Simulation summary

crystal  space group  theory  volume per atom [A^3/atom]  experimental value
SrPr2O4  Pnma, No. 62  r²SCAN  16.2  SrPr2O4 (Pna21): volume 15.86 Å³/atom (diffraction)
Co2AlSi  Fm-3m  r²SCAN  10.8  -
SrMg7Al16Ge8N32  I-42m  r2SCANh  11.2  -
Sr2CdZn3  Cm, No. 8  r²SCAN  24.8  -